| Formula | Space group | System | experiment | Theory | Remark | Result |
|---|---|---|---|---|---|---|
| Sn8S2Se5Te | Pm | - | - | DFT (PBE) | - | calculated minimum direct energy gap 0.707 eV |
| ScBiSb2Te6 | - | 2D sheet | - | DFT (PBEsol) | doubtful | average electron effective mass 0.25 m0 |
| Y2Al3BN6 | Cm | at 6 GPa | - | DFT (PBE) | - | calculated minimum direct energy gap 2.264 eV |
| B4P3N | P-43m | - | - | DFT-LDA | - | average electron effective mass 0.43 m0 |
| lithium fluoride LiF | - | - | band gap 13.6 eV (NaCl structure) | B3LYP | - | calculated minimum direct energy gap 12.07 eV |
| LiGeH3O3 | Pna21 | - | - | AM05 | - | calculated energy band gap 3.55 eV |
| Ta3CN2 | Amm2 | +2.25% uniaxial strain along [010], other dimensions held | - | DFT (PBEsol) | - | density of electronic states g(E) within roughly 0.4 eV on either side of the Fermi level 0.233 states/eV per atom; energy relative to the unstrained structure 8.543 meV/atom; uniaxial stress (tension positive) 11.11 GPa |
| indium gallium aluminum nitride InGa6AlN8 | Cm | +3% uniaxial strain along [100] | - | DFT (PBEsol) | - | V/N 11.9 Å3/atom |
| Sn3C2Ge | P3m1 | - | - | MACE-MPA-0 (machine-learned potential) | without LO-TO splitting | highest-frequency Γ mode without LO–TO splitting 527 cm⁻¹ |
| ordered WS0.25Se1.75 | Cm | - | - | PBE0@PBE | - | calculated energy band gap 1.90 eV |
| MnS | P63/mmc | -1.6% uniaxial strain along [11-20] | unstrained MnS (F-43m): volume 21.95 Å³/atom (diffraction) | DFT (PBE) | - | V/N 15.9 Å3/atom |
| yttrium titanium aluminum carbide Y3Ti3Al2C2 | P4mm | - | - | AM05 | - | density of electronic states g(E) within roughly 0.2 eV on either side of the Fermi level 0.700 states/eV per atom |
| barium titanium tin oxide Ba2TiSnO6 | P4/mmm | +1.5% biaxial strain in the (001) plane | - | rigid-ion Morse (force field) | - | energy relative to the unstrained structure 4.573 meV/atom; mean in-plane normal stress in the tension-positive convention 3.547 GPa |
| Cs2AgTaS4 | Fddd | +3% uniaxial strain along [100] | unstrained Cs2AgTaS4 (Fddd): volume 32.40 Å³/atom (diffraction) | AM05 | - | V/N 33.4 Å3/atom |
| Mo3SSe5 | P3m1 | - | - | rev-vdW-DF2 | - | V/N 19.7 Å3/atom |
| Si6C4SnGe | P1 | +1% biaxial strain in the (001) plane, other dimensions held | - | PET-OMat-S (machine-learned potential) | - | energy relative to the unstrained structure 2.624 meV/atom; mean in-plane normal stress in the tension-positive convention 2.960 GPa |
| SiCO4 | P21 | - | - | SevenNet-0 (machine-learned potential) | - | lowest zone-centre optic mode frequency (negative when imaginary) 48.82 cm⁻¹ |
| lead tin oxide PbSnO3 | R3m | - | PbSnO3 (Fd-3m): volume 15.39 Å³/atom (diffraction) | DFT (PBE) | - | V/N 14.4 Å3/atom |
| indium telluride In2Te5 | I4/m | - | - | LAK | - | directionally averaged hole effective mass (harmonic mean) 0.642 m0 |
| K2Ag2SeTe | P4mm | - | - | r2SCAN+D3(BJ) | without LO-TO splitting | highest-frequency Γ mode without LO–TO splitting 149 cm⁻¹ |
| ZnSiO3 | Ibam | +2.4% uniaxial strain along [001], other dimensions held | - | DFT (PBE) | - | calculated minimum direct energy gap 3.384 eV |
| yttrium scandium indium nitride YScInN3 | Cm | - | - | DFT (PBE) | doubtful | directionally averaged hole effective mass (harmonic mean) 0.403 m0 |
| cubic WO3 | - | - | - | CHGNet 0.3.0 (machine-learned potential) | without LO-TO splitting | highest-frequency Γ mode without LO–TO splitting 506 cm⁻¹ |
| ordered Sn2.5Ge1.5C | I-4m2 | - | - | DFT (PBEsol) | - | ρ_calc 6.074 g/cm^3; avg. NN distance r_NN 2.432 angstrom; cell length a 4.018 angstrom; unit-cell edge length c 28.30 angstrom; d_avg (Sn site to first-shell neighbours) 2.436 angstrom |
| Cd2HgSeTe2 | I-4m2 | - | - | PET-OMAD-S (machine-learned potential) | - | lowest zone-centre optic mode frequency (negative when imaginary) 21.08 cm⁻¹ |
| Ga3PAs2 | P3m1 | - | - | DFT (PBE) | - | Hill-averaged shear modulus G_H 43.86 GPa; VRH Young's modulus 107.5 GPa; elastic stiffness constant C11 130.9 GPa; elastic stiffness constant C12 36.51 GPa; elastic stiffness constant C13 28.40 GPa |
| Ni2AgCuPd2 | Amm2 | - | - | MACE-MPA-0 (machine-learned potential) | - | lowest zone-centre optic mode frequency (negative when imaginary) -53.62 cm⁻¹ |
| Ni2P2S3Se3 | R3 | - | - | rev-vdW-DF2 | - | magnetic moment per atom 0.00 Bohr magnetons per atom |
| cubic antiperovskite Ca3SnO | - | - | a = 4.827 Å (single crystal, 295 K, single-crystal X-ray diffraction) | r2SCAN meta-GGA | - | ρ_calc 3.765 g/cm^3; avg. NN distance r_NN 2.613 angstrom; cell length a 4.827 angstrom; avg. NN distance at the Sn site (12 neighbors) 3.413 angstrom |
| WCrO6 | P21 | - | - | DFT (PBE) | - | calculated energy band gap 1.20 eV |
| Ga4Sb3Bi | P-4m2 | on the lattice of Ga4As3Bi | - | revPBE | - | calculated minimum direct energy gap 0.530 eV |
| HfSiC2 | P63mc | +1.5% biaxial strain in the (10-10) plane, other dimensions held | - | DFT (PBEsol) | without LO-TO splitting | highest-frequency Γ mode without LO–TO splitting 809 cm⁻¹ |